Simulation summary

CaNi3B2 (P6/mmm, #191) by GGA-PBEsol → volume 10.8 Å³/atom
YScNb18V18C38 (R-3, #148), (01-12) face by r²SCAN → surface energy 2.50 J/m2
ScCu3As2 (P-3m1, #164) by r²SCAN → computed band gap 0.00 eV
MgZr (P4/nmm, #129), face: (0 0 1) by r²SCAN → mean surface energy of the equilibrium shape 1.11 J/m², share of the equilibrium shape on its main form of face 31 %, flatness of the equilibrium shape 1.46, elongation of the equilibrium shape 1, sphericity of the equilibrium shape 0.91, formation energy of a 5 nm particle 0.215 eV per atom
La2Ta2O7I2 (P42/m) by HSE → computed band gap 2.24 eV
Zr3Ir3SiP2 (Pnma) by r²SCAN → energy of formation -1.25 eV/atom
FeVSi2O6 (C2/c, #15) by r²SCAN+U → largest atomic moment 3.37 μB, magnetisation 0.00 T, lead of parallel spins over the best other order -85 meV per magnetic atom
Pd9Au2Hg2InSb2 (Amm2), (001) surface by RPBE → adsorption energy of O by RPBE 2.88 eV
Sr3ZrSi2O9 (P21/c) by HSE → computed least direct gap 6.44 eV, computed band gap with spin-orbit coupling 6.31 eV
La2ZnO4 (P42/ncm, #138) by HSE → volume 14.1 Å³/atom
CaIn2As2 (P63/mmc, #194) by r²SCAN → computed band gap 0.32 eV
BaIn2SiSe2S4 (P31, #144) by HSE06+D3 → energy of formation -1.10 eV/atom
CaSc7V7O28(SO4) (I222, #23) by HSE → volume 11.8 Å³/atom
chalcopyrite CuGaS2 by r²SCAN → volume 18.6 Å³/atom; vs measured: volume 18.75 Å³/atom (diffraction)
In2W3O12 (P213, #198) by HSE → computed least direct gap 6.17 eV
LaTa3O9 (Pmma, #51) by r²SCAN → volume 14.0 Å³/atom; vs measured: LaTa3O9 (Pnma): volume 12.11 Å³/atom (diffraction)
TaMo2C3 (P63/mmc, #194) by GGA-PBEsol → net moment 0.00 μB/atom
TiWCo6 (P4/mmm, #123), interstitial hydrogen atom (H_{i}) by r²SCAN → binding energy of one added H atom 0.17 eV, volume that one added H atom takes up 1.4 Å³, change of the cell's net moment with one H atom added -0.94 μB, net moment lost on adding one H atom 0.94 μB
LiBiF6 (P-1), (001) surface by r²SCAN+rVV10 → semilocal ionisation energy 11.10 eV, semilocal electron affinity 8.43 eV
AgHgZnGaSe4 (I-4, #82) by r²SCAN+rVV10 → volume 24.9 Å³/atom
Lu2HfSnS6 (Pm, #6) by r²SCAN+rVV10 → density 6.16 g/cm³, cohesive energy 5.50 eV/atom
Ga3AlO6 (Cm, #8) by r²SCAN → net moment 0.00 μB/atom
CsGaSb4 (Pnma, #62) by the study of doping limits (r²SCAN, against HSE06's band edges) → p-type doping limit above the valence-band top -0.22 eV, n-type doping limit below the conduction-band bottom -0.51 eV
Sm2ReBC (Pnma, #62) by r²SCAN → energy of formation -0.35 eV/atom